Calculated properties

formula; space group; case; experiment; theory; remark; result
boron nitride; -; 2D slab, +2.4% biaxial strain in its plane; -; PW91; -; "strain energy 32.63 meV atom⁻¹; average in-plane stress (tensile positive) 7.595 N/m"
HfZr2S6; Immm; -; -; PBEsol; -; volume per atom 19.6 Å^3/atom
monoclinic CoPd2Pt; P2/m, #10; -; -; optB88-vdW; -; "DOS within ~0.2 eV of E_F 1.355 states/eV per atom; average band velocity magnitude at E_F 2.744 10⁵ m/s; spin polarisation of the electronic states near the Fermi level -57.89 %; highest spin moment of any atom 1.977 Bohr magnetons"
2H-niobium disulphide; -; -; -; rev-vdW-DF2; -; volume per atom 19.5 Å^3/atom
monoclinic ordered Mg0.5Zn0.5Te; Pm, #6; -; -; HSE03; -; theoretical band gap 2.15 eV
wurtzite ZnTe; P63mc; -; ZnTe (zinc blende, F-43m): highest zone-centre phonon 177 cm⁻¹ (single crystal, 300 K, off-resonance Raman); PBEsol; without LO-TO splitting; highest Γ-point phonon frequency 184 cm-1
monoclinic HfWZr2Si4; Pm, #6; -1% uniaxial strain along [010]; -; PBEsol; -; "cell length a 5.150 Å; cell length b 3.729 Å; unit-cell edge length c 6.724 Å; mass per unit volume 8.452 g/cc; average nearest-neighbour interatomic distance 2.535 Å; minimum first-shell distance around Hf 2.684 Å"
ZrS2; P21/c; -0.8% biaxial strain in the (010) plane; -; GFN1-xTB (tight binding); -; "directional harmonic mean hole mass ⟨1/m_h*⟩⁻¹ 0.753 m₀; strain energy 0.591 meV atom⁻¹; average in-plane stress (σ_xx + σ_yy)/2 (tensile > 0) -0.562 GPa"
M-yttrium niobate; -; +2.25% uniaxial strain along [001]; -; r2SCAN+rVV10; -; directional harmonic mean hole mass ⟨1/m_h*⟩⁻¹ 1.728 m₀
ReMoO6; P4/mbm; -; -; PBEsol; -; formation enthalpy -1.82 eV atom⁻¹
hexagonal lutetium; P63/mmc, #194; -; -; r2SCAN; -; "DOS within ~0.2 eV of E_F 1.691 states/eV per atom; average band velocity magnitude at E_F 2.944 10⁵ m/s"
SnGeSi4N8; Pm; -0.5% biaxial strain in the (001) plane; -; HSE06@PBE; -; theoretical E_g^dir 4.200 eV
rhombohedral Mn2Ni4AuSi; R-3m, #166; -; -; MS2; -; "DOS within ~0.2 eV of E_F 0.682 states/eV per atom; spin polarisation of the electronic states near the Fermi level -34.94 %; highest spin moment of any atom 3.600 Bohr magnetons"
tetragonal CrRe2O9; P4/mmm, #123; -; -; PBEsol; -; volume per atom 12.8 Å^3/atom
TaN; P63/mmc; -; TaN (hexagonal): formation enthalpy -251 kJ/mol (298 K); SevenNet-l3i5 (machine-learned potential); -; formation enthalpy -0.96 eV atom⁻¹
rhombohedral calcium chloride; R-3m, #166; -; CaCl2 (Pnnm): volume 28.09 Å³/atom (diffraction); PBE+D3(BJ); -; volume per atom 27.3 Å^3/atom
wurtzite MgS; P63mc; -; MgS (Fm-3m): highest zone-centre phonon 240 cm⁻¹ (infrared spectroscopy); MACE-MPA-0 (machine-learned potential); without LO-TO splitting; highest Γ-point phonon frequency 315 cm-1
P; -; sheet; -; PBE+D3; -; E_vac − E_VBM 5.02 eV
BiOI; -; sheet, +2% uniaxial strain along a shortest lattice vector; -; LDA; -; theoretical band gap 1.40 eV
trigonal Al3AsSb2; P3m1, #156; -; -; PET-OMat-S (machine-learned potential); -; bulk modulus B_0 53 GPa
rhombohedral PdSnSb2; R3m, #160; -; -; PBEsol; -; "DOS within ~0.2 eV of E_F 0.403 states/eV per atom; average band velocity magnitude at E_F 7.102 10⁵ m/s"
monoclinic CdSnSi2O6; C2/c, #15; +2.4% biaxial strain in the (001) plane; -; r2SCAN; doubtful; directional harmonic mean hole mass ⟨1/m_h*⟩⁻¹ 1.609 m₀
Y2RhZn; P4/mmm; -; -; WC; -; "VRH shear modulus G 33.36 GPa; aggregate Young's modulus Y (VRH) 88.93 GPa; elastic modulus C11 124.3 GPa; elastic modulus C12 81.71 GPa; elastic modulus C13 67.31 GPa; elastic modulus C33 119.3 GPa"
CoAl3; P42/mnm; -; -; SevenNet-l3i5 (machine-learned potential); -; elastic modulus C44 44.80 GPa